Computed values

RbAuTe(11$\bar{2}$0) surface (#194), t$_{film}$ = 7.0 Å / HSE12s / ionization energy: 4.8 eV
double perovskite Sr$_2$ScSbO$_6$(010) surface (#14), t$_{film}$ = 8.5 Å / WC / ionization energy: 5.7 eV
Mg$_2$SeI$_2$, Te incorporated on the Se sublattice ($\mathrm{Te_{Se}}$) in a sheet, sublattice concentration 1/9 / r2SCAN+D3(BJ)-ATM / ionization energy: 6.4 eV
Ba$_2$AuCuAs$_2$(11$\bar{2}$0) surface (#187), t$_{film}$ = 4.4 Å / r2SCAN+D3(BJ)-ATM+SOC / ionization energy: 3.1 eV
ScInS2 (P63/mmc), (11-20) surface, 9.2 Å film / rMS-RPBEl / ionization energy: 4.0 eV
Bi2S2Se (Immm), (010) surface, 11.1 Å film / DFT-PBEsol / ionization energy: 5.1 eV
cadmium metagermanate perovskite(100) surface (#62), t$_{film}$ = 10.6 Å / mTASK / ionization energy: 5.7 eV
InGa$_4$As$_4$Sb(010) surface (#8), t$_{film}$ = 6.2 Å / DFT (LDA) / ionization energy: 5.0 eV
MgCd4S3Te2 (I-4m2), (100) surface, 8.6 Å film / hybrid DFT (HSE06) / ionization energy: 5.9 eV
LiLuTe2 (R-3m), (11-20) surface, 14.7 Å film / HISS+SOC / ionization energy: 5.3 eV
CaBiO$_2$I(110) surface (#63), t$_{film}$ = 5.2 Å / hybrid DFT (HSE06) / ionization energy: 5.8 eV
InGaNAs (Pmc21), (110) surface, 6.6 Å film / DFT (r2SCAN) / ionization energy: 5.4 eV
caesium metavanadate(010) surface (#57), t$_{film}$ = 12.1 Å / DFT-PBEsol / ionization energy: 6.0 eV
CaOBr (C2/m), sheet, 1 layer / r2SCAN+D3(BJ) / ionization energy: 7.8 eV
MgTiO3 (P-1), (100) surface, 10.0 Å film / DFT (r2SCAN) / ionization energy: 5.8 eV
GaAl$_2$N$_2$P(11$\bar{2}$0) surface (#156), t$_{film}$ = 8.3 Å / DFT-PBEsol / ionization energy: 4.7 eV
AcGaF$_6$(11$\bar{2}$0) surface (#166), t$_{film}$ = 3.6 Å / HISS / ionization energy: 11.3 eV
Ga$_3$As$_2$Sb(10$\bar{1}$0) surface (#157), t$_{film}$ = 12.3 Å / HISS / ionization energy: 5.4 eV
Ba$_3$In$_2$O$_4$S$_2$(101) surface (#139), t$_{film}$ = 8.4 Å / DFT (r2SCAN) / ionization energy: 4.7 eV
AgPbSeF(100) surface (#129), t$_{film}$ = 12.3 Å / r2SCAN+SOC / ionization energy: 5.0 eV
CsCaSbCl6 (P312), (11-20) surface, 3.5 Å film / DFT-PBEsol / ionization energy: 6.6 eV
Na4TlI5 (Immm), (100) surface, 9.1 Å film / hybrid DFT (HSE06) / ionization energy: 5.6 eV
barium diselenite (#15), 2D sheet, 1 ML / r2SCAN+rVV10 / ionization energy: 6.6 eV
InGa$_4$NAs$_4$(010) surface (#8), t$_{film}$ = 7.8 Å / r2SCAN+D3(BJ)-ATM / ionization energy: 5.3 eV
CdSn$_3$Se$_4$(10$\bar{1}$0) surface (#166), t$_{film}$ = 6.0 Å / DFT (r2SCAN) / ionization energy: 4.8 eV
t-hafnia(101) surface, t$_{film}$ = 14.6 Å / r2SCAN+D3(BJ)-ATM / ionization energy: 7.1 eV
Ba$_2$CdP$_2$(110) surface (#36), t$_{film}$ = 12.9 Å / BLYP / ionization energy: 1.7 eV
BaBiS2F (P4/nmm), (100) surface, 10.5 Å film / DFT-PBEsol / ionization energy: 4.5 eV
cadmium selenide(101) surface (#136), t$_{film}$ = 11.2 Å / DFT-PBEsol / ionization energy: 5.7 eV; vs measured: CdSe (P63mc): ionisation energy = 6.6 eV (photoemission threshold)
TiS2 (C2/m), sheet, 3 layers / r2SCAN+D3(BJ) / ionization energy: 6.1 eV
KHBr$_2$(11$\bar{2}$0) surface (#194), t$_{film}$ = 7.7 Å / HSEsol / ionization energy: 7.0 eV
HgAsP(11$\bar{2}$0) surface (#160), t$_{film}$ = 5.2 Å / DFT (r2SCAN) / ionization energy: 5.2 eV